Simulation summary

monoclinic TaZn2AgNa2O6 in #12 by r2SCAN -> average volume per atom 11.5 Å3/atom
orthorhombic RuTeSe(010) surface in #61 by r2SCAN -> specific surface energy 0.87 J m-2
monoclinic CuBi3O6 in #13 by r2SCAN+U -> magnetic moment 0.00 μB/atom
9R-carborundum in #160 by HSE06 -> calculated min. direct gap 4.45 eV, ρ 3.24 g/cm^3, signed distance to the hull of all other phases (positive above) -52 meV per atom; vs experiment: SiC (3C, F-43m): smallest direct gap 6.0 eV (298 K); SiC (phase not stated): density 3211 kg/m³ (whisker)
tetragonal MoW2Sc in #129 by r2SCAN (remark: the magnetic order is undecided) -> largest atomic magnetic moment 0.49 μB, spontaneous magnetization 0.00 T, abs(P(E_F)) 0.00 %, E(lowest non-FM order) − E(FM) 0.0 meV per magnetic atom
Mg3Ti2N4 in P-3m1 by r2SCAN -> average volume per atom 11.0 Å3/atom
In3Sb4Se3 in P-3m1 by r2SCAN -> average volume per atom 33.8 Å3/atom
rhombohedral WB6O12 in #148 by r2SCAN -> average volume per atom 14.1 Å3/atom
SrCaTeSe in R3m, (11-20) surface by r2SCAN+rVV10 -> specific surface energy 0.83 J m-2
orthorhombic Ir2TcW in #40 by r2SCAN -> magnetic moment 0.00 μB/atom
wolframite-type nickel tungsten oxide by r2SCAN+U -> ΔE_f -1.94 eV atom⁻¹; vs experiment: formation enthalpy -1130 kJ/mol (298 K, Kubaschewski's thermochemical tables)
GaCsS2-mC16 by r2SCAN -> ρ 3.50 g/cm^3, signed distance to the hull of all other phases (positive above) 13 meV per atom, cohesive energy E_c 3.59 eV atom⁻¹